Calculated properties

SeO2 (space group P42/mbc), +6.75% shear strain between [110] and [001]; HSE06+D3(BJ); computed band gap: 5.00 eV
Ga3Al5N7P (space group P3m1, trigonal), +1.5% shear, axes [1-100] and [0001]; GGA-PBEsol; computed band gap: 0.00 eV
Ga4As3Sb (space group P-4m2, tetragonal); LDA; computed band gap: 0.00 eV; vs experimental value: GaAs0.75Sb0.25 (alloy, F-43m): band gap = 1.08 eV (film, 300 K, photoemission)
C22H12S2 (space group P21), at 2 GPa; LDA; computed band gap: 1.22 eV
WMoSe4 (space group Cmm2, orthorhombic); HSE; computed band gap: 1.51 eV; vs experimental value: Mo0.5W0.5Se2 (monolayer, P63/mmc): optical gap = 1.65 eV (monolayer, 12 K, photoluminescence)
SrNb6O16 (space group Amm2, orthorhombic); r2SCANh; computed band gap: 3.01 eV
rhombohedral lanthanum cobaltate; r²SCAN; computed band gap: 0.47 eV; vs experimental value: band gap = 0.6 eV (rhombohedral distorted perovskite)
Ga3Al2P4As (space group R3m, rhombohedral), (0001) in-plane biaxial strain of +1.5%; TPSS; computed band gap: 1.38 eV
scheelite-type NaO4I, (001) in-plane biaxial strain of -1%; GGA-PBEsol; computed band gap: 1.81 eV
SrCo2SiGe (space group I4mm, tetragonal); HSE; computed band gap: 0.00 eV
CaLaAl4 (space group F-43m, cubic); HSE; computed band gap: 0.00 eV
Ag4SiCSe6 (space group Pm, monoclinic); r²SCAN (remark: doubtful: the gap is so narrow that the bands may be crossed or inverted); computed band gap: 0.04 eV
PtCoSi4 (space group R-3m); AM05; computed band gap: 0.00 eV
CsNaBr2 (space group P4/nmm), +1.5% biaxial strain in the (001) plane; TASK; computed band gap: 7.28 eV
CaH2 (calcium dihydride) (space group Fm-3m, cubic), +1% equibiaxial strain in (001), other strain components zero; mBEEF; computed band gap: 1.28 eV
Al3PAs2 (space group Immm, orthorhombic); HSE; computed band gap: 0.00 eV
La4Pt3Zn (space group Pmm2); GGA-PBEsol; computed band gap: 0.00 eV
GeH3Cl (monochlorogermane) (space group Cmc21, orthorhombic), at p = 1 GPa; rev-vdW-DF2; computed band gap: 4.34 eV
TiHf2VO8 (space group C222, orthorhombic), (100) in-plane biaxial strain of +2%; LDA; computed band gap: 0.00 eV
C16H11IO (space group P1, triclinic); r2SCAN+D3(BJ); computed band gap: 2.25 eV
UO3 (space group P212121), +5.4% shear strain between [100] and [010]; rMS-RPBEl; computed band gap: 2.14 eV; vs experimental value: unstrained UO3 (Pm-3m): band gap = 2.17 eV (experimental value quoted from Idriss)
BaVAsO6 (space group P-31c, trigonal); HSE; computed band gap: 2.99 eV
IrCo2CuAl4 (space group R-3m, rhombohedral); OFR2; computed band gap: 0.00 eV
CN6O (space group Pnma, orthorhombic), at p = 4 GPa; HSE06+D3(BJ); computed band gap: 4.57 eV